CHGNet 0.3.0 (machine-learned potential) run on silicon(IV) oxide (SiO2) (C2221), biaxially strained by +2% in the (001) plane finished: volume = 16.6 Å³ per atom; vs observed: unstrained SiO2 (C2221): volume 15.08 Å³/atom (diffraction)
DFT (PBEsol) run on epsilon-tungsten hemicarbide finished: volume = 12.4 Å³ per atom
DFT (PBEsol) run on WC-type niobium(III) nitride (P-6m2) finished: volume = 10.6 Å³ per atom; vs observed: volume 10.44 Å³/atom (diffraction)
DFT (PBE) run on lead tin tetrafluoride (PbSnF4) (P21) finished: volume = 19.3 Å³ per atom
DFT (PBEsol) run on BaPb (Cmcm) finished: volume = 40.3 Å³ per atom
rVV10 run on ordered W0.5Mo0.5Te2 (P-6m2) finished: volume = 26.6 Å³ per atom
rev-vdW-DF2 run on CdGe2Br6 (P-3m1) finished: volume = 29.4 Å³ per atom
PET-OMat-S+D3(BJ) (machine-learned potential) run on ordered CdSe0.5Te0.5 (R3m) finished: volume = 31.6 Å³ per atom